Crystal, Symmetry, Case, Theory, Remark, Result, experiment
HfCoCuAl, Pmm2, -, DFT (PBEsol), -, cell volume per atom 14.1 A^3/atom, -
Ti4CrFe2Cu, R3m, -, DFT (PBE), -, ρ 6.441 g/cm3; mean nearest-neighbor separation 2.536 Å; lattice parameter a 4.252 Å; unit-cell parameter c 20.68 Å; mean distance between the copper site and the 14 closest atoms 2.786 Å, -
CaCu5-type LaCo₅, -, "(0001) biaxial strain, ε = +1%", DFT-LDA, -, electronic density of states near the Fermi level (within about 0.2 eV) 1.801 states/eV per atom; spin polarization near the Fermi level -76.58 %; highest spin moment of any atom 1.485 μ_B, "unstrained LaCo5 (P6/mmm): ordered moment 1.6 μB (for Co, 293 K, time-of-flight neutron powder diffraction)"
chalcopyrite LiInS₂, I4̄2d, -, DFT (PBEsol), -, direction-averaged hole mass mh (harmonic mean) 0.575 m₀; VRH shear modulus G 15.72 GPa; Hill-averaged Young's modulus 41.52 GPa; c11 47.89 GPa; c12 30.06 GPa, -
Hf₂ZrS₂Se₄, -, "two-dimensional (2D) nanosheet, -2% equibiaxial in-plane strain", DFT (PBEsol), -, ionization potential (IP) 5.51 eV, -
TiVO₄, Pnc2, -, PET-OMat-S (machine-learned potential), without LO-TO splitting, maximum zone-center phonon frequency (no LO-TO splitting) 750 cm^-1, -
WC-type NbN, P6̄m2, "biaxially strained by -4.5% in the (0001) plane, cell otherwise fixed", DFT (PBE), -, electronic density of states near the Fermi level (within about 0.2 eV) 0.099 states/eV per atom; E_strained − E_unstrained 121.1 meV/atom; half-trace of the in-plane stress tensor (compression negative) -43.04 GPa, -
WGeSi, I4mm, "(001) biaxial strain, ε = +2%", DFT (PBE), -, lattice parameter a 3.353 Å; unit-cell parameter c 8.021 Å; ρ 10.48 g/cm3; mean nearest-neighbor separation 2.636 Å; shortest bond length from Ge to its first coordination sphere 2.623 Å; longest center-to-vertex distance in the Ge coordination polyhedron 2.747 Å, -
Ge, P6₃/mmc, -, DFT-LDA, -, electronic density of states near the Fermi level (within about 0.2 eV) 0.442 states/eV per atom, -
AsGaSe₂Te, Cm, -, DFT-LDA, doubtful: it includes the strain energy of another functional's geometry, E_f -0.21 eV atom⁻¹, -
VHfSSe₃, P3m1, uniaxial strain ε = -1% along [112̄0], PBE+D3(BJ), -, cell volume per atom 20.9 A^3/atom, -
Ge₃S₂Se, P3̄m1, -, PBE0, "doubtful: the step to a band edge, which was taken from another method's bands, may not hold here", calculated smallest direct gap 0.394 eV, -